Computed values

## bct Sn in #139
DFT-HSE06 results
theoretical band gap: 0.0 eV
measured: Sn (Fd-3m): band gap 0 eV (at an unstated temperature)

## K6OS2 in #164
DFT-PBEsol results
S-wave velocity of the polycrystalline material: 2.468 km s⁻¹
elastic-constant Debye temperature TD: 274.8 K

## CrB-type GeY in #63
DFT-r2SCAN results
volume: 23 Å³/atom

## AgAl2LaPdPt in #13, superlattice with 2/2 periodicity
DFT-PBEsol results
volume: 19 Å³/atom

## BiGaGeSe in #156
MACE-MPA-0+D3(BJ) (machine-learned potential) results
heat of formation: -0.1 eV per atom

## Ca2H6Mg in #164
PET-OMat-S (machine-learned potential) results
B0: 51 GPa

## Zn2VSe4 in I-4
DFT-r2SCAN results
volume: 24 Å³/atom

## AgBaBi2Pd in #129
TPSS results
remark: doubtful: it includes the strain energy of another functional's geometry
heat of formation: -0.5 eV per atom

## SSeTa in #160, superlattice with 4/4 periodicity
DFT (LDA) results
volume: 19 Å³/atom

## Hf2NiCu3AlGa in P3m1, 3 + 3 superlattice
PET-OMat-S (machine-learned potential) results
volume: 15 Å³/atom

## Mg2Zn2SSe3 in Fmm2, 1 + 1 superlattice
DFT-r2SCAN results
CBM effective mass: 0.19 m₀

## ordered Sr0.5Ca0.5IrO3 in #38, superlattice with 1/1 periodicity
DFT-HSE06 results
DOS near EF (about ±0.4 eV): 0.245 states/eV per atom